First-principles data

## TlCuO (Cmcm)
a calculation of effective masses (r²SCAN on HSE06's structure, without spin-orbit coupling) results
hole mass in the lightest direction: 0.672 mₑ
hole mass in the heaviest direction: 25.738 mₑ
holes' distance to the next band at their edge: 0.20 eV

## chalcopyrite CuGaS2 (I-42d)
DFT-r2SCAN results
hole mass in the lightest direction: 0.71 mₑ
hole mass in the heaviest direction: 1.06 mₑ
density-of-states mass of the holes: 0.94 mₑ
holes' distance to the next band at their edge: 0.13 eV
holes' least distance to the next band, among the states near their edge: 0.06 eV
distance from the holes' edge to the other spin's: 0.00 eV
measured: hole mass 0.69 m_e (single crystal, Hall-effect analysis)

## indium monotelluride (P63/mmc)
a calculation of effective masses (r²SCAN on LDA's structure, without spin-orbit coupling) results
hole mass in the lightest direction: 0.10 mₑ
hole mass in the heaviest direction: 1.05 mₑ
density-of-states mass of the holes: 0.51 mₑ
holes' distance to the next band at their edge: 1.08 eV
holes' least distance to the next band, among the states near their edge: 0.99 eV
mean mass of the heavier carrier: 0.26 mₑ
measured: InTe (tetragonal, I4/mcm): hole mass 0.26 m_e

## spinel magnesium orthosilicate
a calculation of effective masses (r²SCAN on HSE06's structure, without spin-orbit coupling) results
hole mass in the lightest direction: 4.26 mₑ
hole mass in the heaviest direction: 4.26 mₑ
holes' distance to the next band at their edge: 0.06 eV
electrons' least distance to the next band, among the states near their edge: 1.89 eV
holes' least distance to the next band, among the states near their edge: 0.00 eV